First-principles data

I6InU (space group C2/m) by r2SCAN+rVV10 → volume 41.7 Å³ per atom
CGaTeY4 (space group Cmcm) by r²SCAN → volume 25.0 Å³ per atom
Br6LiPa (space group C2) by r2SCAN+rVV10 → volume 31.4 Å³ per atom
Gd2PdSi3 (space group P6/mmm) by r²SCAN → volume 19.8 Å³ per atom
Ga9Ni2Sr3 (space group Immm) by r²SCAN → volume 19.9 Å³ per atom
Ac2LiS6Sb (space group P2_1/c) by r²SCAN → volume 23.7 Å³ per atom
GeLaRh2Sn (space group P4/nmm) by r²SCAN → volume 20.0 Å³ per atom
CaGa3Ge (space group Cm) by r²SCAN → volume 20.7 Å³ per atom
Ag2Ca3Pd (space group P4/mmm) by r²SCAN → volume 23.8 Å³ per atom
F8GdLi2Sm (space group I-4) by r²SCAN → volume 12.5 Å³ per atom
Al3HfPt2 (space group Pmc2_1) by r²SCAN → volume 16.7 Å³ per atom
NdPt5 (space group P6/mmm) by r²SCAN → volume 18.4 Å³ per atom [experiment: volume = 18.12 Å³/atom (diffraction)]
HfNb2Sn (space group P4/mmm) by r²SCAN → volume 19.6 Å³ per atom
C3H5ClN2O (space group P2_1/c) by r2SCAN+rVV10 → volume 10.1 Å³ per atom [experiment: volume = 10.48 Å³/atom (173 K, diffraction)]
AsKNa2O4 (space group I-42m) by r²SCAN → volume 14.9 Å³ per atom
Sr2InRhO6 (space group P21/c) by r²SCAN → volume 13.0 Å³ per atom